First-principles data

According to MACE-MPA-0+D3(BJ) (machine-learned potential), MgZn5O6 (Cm) (-0.75% biaxial strain in the (001) plane) has a volume of 12.0 Å³/atom.
At the r2SCAN level, HFeS2 (Cmcm, No. 63) (remark: doubtful) shows a volume of 13.6 Å³/atom.
Measurements on unstrained MoN (P63mc) find a volume of 10.01 Å³/atom (diffraction). At the r2SCAN+D3(BJ)-ATM level, delta-molybdenum mononitride (P63mc, No. 186) (uniaxial strain ε = -1% along [0001]) shows a volume of 9.9 Å³/atom.
Measurements on HfGeO4 (I41/a) find a volume of 10.34 Å³/atom (diffraction). At the WC level, hafnium germanate (Cmmm, No. 65) shows a volume of 11.1 Å³/atom.
Experiment gives unstrained Ti3Au (Pm-3n) a volume of 16.54 Å³/atom (diffraction). At the WC level, beta-Ti3Au (+1.6% (001) biaxial strain) shows a volume of 16.5 Å³/atom.
At the LDA level, Pb4SiIBr3 (P-43m) shows a volume of 37.9 Å³/atom.
According to PBEsol, CaCu2P2 (I4/mmm) has a volume of 15.2 Å³/atom.
According to MACE-MPA-0 (machine-learned potential), SiGe (P3m1, No. 156) has a volume of 21.8 Å³/atom.
When MgTe (P63mc) is measured, the volume is 32.42 Å³/atom (diffraction). At the PW91 level, B1 magnesium telluride shows a volume of 27.1 Å³/atom.
In experiments on unstrained LaAlO3 (Pm-3m), the volume is 11.11 Å³/atom (diffraction). At the PBE level, cubic lanthanum aluminium oxide (uniaxial strain ε = +2% along [001]) shows a volume of 11.2 Å³/atom.
In the lab, unstrained CrSi2 (P6422) shows a volume of 12.02 Å³/atom (diffraction). According to PET-MAD-S 1.6 (machine-learned potential), chromium disilicide (P6422, No. 181) (uniaxial strain ε = -1.2% along [0001]) has a volume of 11.6 Å³/atom.
According to GFN1-xTB (tight binding), Sn2Ge5Si5 (P3m1, No. 156) has a volume of 24.5 Å³/atom.
According to MACE-MPA-0 (machine-learned potential), AuAg9InGe (Pm, No. 6) has a volume of 18.3 Å³/atom.
At the SevenNet-l3i5 (machine-learned potential) level, Cd4Se3Te (P3m1, No. 156) shows a volume of 31.5 Å³/atom.
At the PBE level, sodium lanthanum titanate (I-42m, No. 121) shows a volume of 11.8 Å³/atom.
According to MACE-MPA-0 (machine-learned potential), Co2PtAl (Pmmm, No. 47) (-0.8% (100) biaxial strain) has a volume of 12.7 Å³/atom.
When unstrained KNbO3 (P4mm) is measured, the volume is 12.98 Å³/atom (diffraction). At the CHGNet 0.3.0 (machine-learned potential) level, KNbO3 (Pm-3m) (-2% biaxial strain in the (001) plane) shows a volume of 13.0 Å³/atom.
Experiment gives unstrained Sn2PO4Cl (Ama2) a volume of 17.37 Å³/atom (diffraction). According to PET-OMAD-S (machine-learned potential), Sn2PO4Cl (Ama2) (-0.8% biaxial strain in the (001) plane) has a volume of 17.1 Å³/atom.
At the PET-OMat-S (machine-learned potential) level, ScInAlN3 (Imm2, No. 44) shows a volume of 11.1 Å³/atom.
At the PET-OMAD-S (machine-learned potential) level, Ge2STe (Pm) shows a volume of 24.3 Å³/atom.
According to PBEsol, Al4Sb3P (P-43m, No. 215) (P-43m ordering) has a volume of 26.8 Å³/atom.
At the PBE+D3(BJ) level, Ga2SeTe2 (R-3m, No. 166) shows a volume of 24.3 Å³/atom.
According to PBEsol, Sr2ZrSnO6 (P4/mmm) has a volume of 13.8 Å³/atom.
At the PET-OMat-S (machine-learned potential) level, Zr2TaCo2Si3 (Cmc21, No. 36) (-0.8% (001) biaxial strain) shows a volume of 14.8 Å³/atom.